First-principles data

[r2SCAN+D3(BJ)] NbWS2Se2 (space group Pm): formation enthalpy = -0.94 eV atom⁻¹
[r2SCAN] Cl4Cs2I2Ta (space group No. 139): electronic DOS in a window of about ±0.2 eV centered on the Fermi energy = 0.977 states/eV per atom
[LDA] Co2NiPtSi4 (space group No. 38): net spin moment = 0.00 μ_B/atom
[r2SCAN+rVV10] BiO6Sr2Ti (space group No. 148): electronic DOS in a window of about ±0.2 eV centered on the Fermi energy = 0.224 states/eV per atom
[PBEsol] Co3FeNi3 (space group No. 176): formation enthalpy = -0.04 eV atom⁻¹
[r2SCAN] AlIr6Sc5 (space group No. 71): volume = 16.0 Å^3/atom
[HSE06] AsBaHfO8P (space group No. 8), under biaxial strain of +2.4% in the (100) plane: computed minimum direct band gap = 6.352 eV, avg. in-plane stress (+ = tension) = 3.309 GPa
[PBEsol] Cu4Pb4SSe4Te (space group No. 2), +2.4% biaxial strain parallel to (100), zero out-of-plane strain: strain energy = 8.169 meV atom⁻¹, avg. in-plane stress (+ = tension) = 2.354 GPa
[MACE-MPA-0 (machine-learned potential)] Ag3PO4 (space group P-43n), -0.8% uniaxial strain along [001]: strain energy = 0.130 meV atom⁻¹, uniaxial stress (+ tensile, − compressive) = -0.366 GPa
[HSEsol] AlCa2CoO6 (space group No. 12) (remark: doubtful: the run may have ended in a false, metastable or unconverged electronic or spin state): largest single-site spin moment (m_max) = 1.706 μB
[r2SCAN] CoCu8 (space group I4/mmm): net spin moment = 0.20 μ_B/atom
[PBEsol] CuLi2S4Sb (space group No. 7): median optical transition energy = 4.089 eV
[PBEsol] Au2MnGeSe4 (space group I-42m): electronic DOS in a window of about ±0.2 eV centered on the Fermi energy = 0.323 states/eV per atom, spin polarization near the Fermi level = 15.13 %, largest single-site spin moment (m_max) = 3.963 μB
[PBEsol] Pb2Pd2Y (space group No. 139): formation enthalpy = -0.33 eV atom⁻¹
[r2SCAN+D3(BJ)] C10H16N2S2 (space group No. 2), 1 GPa: volume = 9.0 Å^3/atom
[optPBE-vdW] AlGaNiPt2Ti (space group No. 25), Pmm2 chemical order, 100% hetero-pairs: electronic DOS in a window of about ±0.4 eV centered on the Fermi energy = 0.667 states/eV per atom
[HSE06] CoIrMnSn (space group No. 216) (remark: doubtful: it includes the strain energy of another functional's geometry): formation enthalpy = -0.44 eV atom⁻¹
[HSE06] Ag2Ba2S2Se (space group No. 12): computed bandgap = 1.96 eV
[PBEsol] AlCMoNb (space group No. 164): volume = 13.7 Å^3/atom
[r2SCAN] H6LuRh (space group No. 166): elastic constant C13 = 48.09 GPa, elastic constant C33 = 153.2 GPa, elastic constant C44 = 33.08 GPa, Hill-averaged Poisson ratio = 0.269, polycrystalline P-wave velocity = 4.455 km s⁻¹, v_t (polycrystal) = 2.506 km s⁻¹
[GFN1-xTB (tight binding)] Mo3S6Se2W (space group No. 44), +1.8% [001]/[100] shear strain (remark: doubtful: it relaxed to a cell whose proportions differ from the given one's by over 8%): harmonic average of the effective mass of holes over crystal directions = 1.224 m_e, strain energy = 1.100 meV atom⁻¹, shear stress component = 1.087 GPa
[r2SCAN] C15 Cr2Nb (space group No. 227), 3 GPa: lattice parameter a = 6.870 Å, theoretical density = 8.067 g/cc, average nearest-neighbor distance ⟨d_NN⟩ = 2.569 Å, smallest first-neighbour distance of niobium = 2.848 Å, longest Nb bond length in the first coordination shell = 2.975 Å, ΔV/V_0 = -1.183 % [experimental value: Cr2Nb (Fd-3m) at ambient pressure: a = 6.991 Å (polycrystal, powder X-ray diffraction), density 7.7 g/cm³]
[r2SCAN+rVV10] CO2 (space group No. 136), 2 GPa: volume = 11.7 Å^3/atom [experimental value: CO2 (Pa-3) at ambient pressure: volume 14.82 Å³/atom (150 K, diffraction)]
[HSE06] Li6TaBiO8 (space group Fmm2), -3% uniaxial strain along [010]: computed bandgap = 3.95 eV